AsBaCoO₆ (No. 149)
functional: PBEsol+SOC
maximum site-projected spin moment: 1.184 μ_B
maximum absolute m_orb over all atomic sites: 0.037 μ_B

F₆InSbV (No. 143), (0001)-plane biaxial strain: +2%
functional: r2SCAN+rVV10
maximum site-projected spin moment: 2.357 μ_B
energy relative to the unstrained structure: 3.073 meV per atom
mean in-plane stress (negative in compression): 1.562 GPa

FNdSe (No. 67), in the NdTeF lattice
functional: N12
maximum site-projected spin moment: 3.094 μ_B

Li3UO4 (I4/mmm), +3% uniaxial strain along [100]
functional: PBEsol+SOC
maximum site-projected spin moment: 0.892 μ_B
maximum absolute m_orb over all atomic sites: 1.184 μ_B

ordered OsAl₀.₅In₀.₅O₄ (No. 2)
functional: HSEsol
maximum site-projected spin moment: 1.497 μ_B

AgAsCuO₄ (No. 82)
functional: LDA+U
maximum site-projected spin moment: 0.577 μ_B

MnSiO3 (R-3), +0.8% biaxial strain in the (0001) plane
functional: PBEsol+U
maximum site-projected spin moment: 4.604 μ_B

F₆SrV (No. 166), in the BaVF₆ lattice
functional: r2SCAN-L
maximum site-projected spin moment: 0.945 μ_B

CoPt₇ (No. 225)
functional: LDA (VWN)
maximum site-projected spin moment: 2.046 μ_B

BaCoOS (No. 11)
functional: r2SCAN meta-GGA
maximum site-projected spin moment: 2.271 μ_B
measured: BaCoOS (Cmcm): ordered moment = 2.75 μB (for Co, at 3.5 K, by neutron diffraction, on a powder)

F₆FeV (No. 148), (0001)-plane biaxial strain: -2%
functional: r2SCAN meta-GGA
maximum site-projected spin moment: 4.098 μ_B

copper(II) metasilicate (CuSiO₃) (No. 51)
functional: r2SCAN+D3(BJ)
remark: not the ground state
maximum site-projected spin moment: 0.722 μ_B

oxygen (O) (No. 136), under 1.5 GPa
functional: r2SCAN+D3(BJ)-ATM
maximum site-projected spin moment: 0.658 μ_B

Hg₂MgMnTe₄ (No. 115)
functional: HISS
remark: not the ground state
maximum site-projected spin moment: 4.706 μ_B

NbMoSeTe3 (P3m1), +1.5% biaxial strain in the (0001) plane
functional: N12-SX
maximum site-projected spin moment: 0.357 μ_B

AlCoMn₂ (No. 216), uniaxial [001] strain of -0.5%
functional: r2SCAN meta-GGA
maximum site-projected spin moment: 3.663 μ_B
energy relative to the unstrained structure: 0.066 meV per atom
uniaxial stress (tension positive): -0.268 GPa

caesium hexafluoroosmate(V) (CsOsF₆) (No. 166), in the FrOsF₆ lattice
functional: HSE06 hybrid DFT
maximum site-projected spin moment: 1.730 μ_B

AgCuO₁₀Se₄ (No. 2)
functional: vdW-DF2
maximum site-projected spin moment: 0.000 μ_B

O₄VZn₂ (No. 12)
functional: HSE06 hybrid DFT
maximum site-projected spin moment: 0.877 μ_B

gamma-dinickel orthosilicate, (110) plane strained biaxially by +1.6%, remaining dimensions unchanged
functional: Hartree-Fock
maximum site-projected spin moment: 1.909 μ_B
energy relative to the unstrained structure: 7.712 meV per atom
mean in-plane stress (negative in compression): 7.820 GPa
measured: Ni2SiO4 (Pnma): ordered moment = 2.08 μB (for Ni, the larger of two sites' moments, at 2 K, by neutron diffraction, on a powder)

CdI2-type vanadium(II) iodide
functional: r2SCAN+rVV10
maximum site-projected spin moment: 2.813 μ_B

CrF₆Sr (No. 149), in the SrMoF₆ lattice
functional: PBEsol+U
maximum site-projected spin moment: 1.777 μ_B

BaSrCrTaO6 (F-43m), at 8 GPa
functional: mBJ
remark: not the ground state
maximum site-projected spin moment: 2.690 μ_B

cobalt(II) metasilicate (CoSiO₃) (No. 51)
functional: HSE06 hybrid DFT
maximum site-projected spin moment: 2.655 μ_B